Computed values

compound	symmetry	case	theory	remark	calculated band gap Eg [eV]	expt.
MgRh2Si	P4/mmm	-	HSE12s	-	0.00	-
In6LuScO2	Fm-3m	-	HSEsol	-	0.00	-
AgCu2Sn	I-4m2	-	HSE06 hybrid DFT	-	0.00	-
tetragonal LuCoIrGe₂	I4̄m2	+1.5% isotropic strain within the (001) plane	HSE06 hybrid DFT	-	0.00	-
monoclinic ordered MoS₁.₇₅Se₀.₂₅	Cm	-	r²SCAN+D3(BJ)	-	0.93	-
Sc2InAlN4	R-3m	+1.5% biaxial strain in the (0001) plane, other dimensions held	DD-r²SCANH	-	2.59	-
Laves phase RbBi₂	-	same cell size and shape as CsBi₂	WC	-	0.00	unstrained RbBi2 (Fd-3m): band gap 0 eV (a metal, no gap)
tetragonal Ba₂CuO₄	I4/mmm	same cell size and shape as Ba₂AgO₄	DFT (PBEsol)	-	0.00	-
La2PtGa	P4/mmm	-	HSE06 hybrid DFT	-	0.00	-
tetragonal Sc₂GaN₃	I4/mmm	+1% isotropic strain within the (001) plane	ωB97X	-	6.32	-
trigonal Ca₂MgTe₃	P3̄m1	-	DFT (PBEsol)	-	1.50	-
tetragonal Cu₄ZrS₄	I4̄2m	-1.6% isotropic strain within the (110) plane	MS-B86bl	-	1.75	-
cubic TiFe₂Sn	Fm3̄m	same cell size and shape as TiRu₂Sn	r²SCAN+SOC	doubtful	0.00	-
Li2InGaSeTe3	P1	at 6 GPa	M08-SO	-	2.70	-
Si	Ia-3	at 4 GPa	rSCAN	-	0.00	Si (BC8, Ia-3) at ambient pressure: band gap 0.03 eV (direct)
tetragonal ReGaSi	P4/nmm	-	HSE06 hybrid DFT	-	0.78	-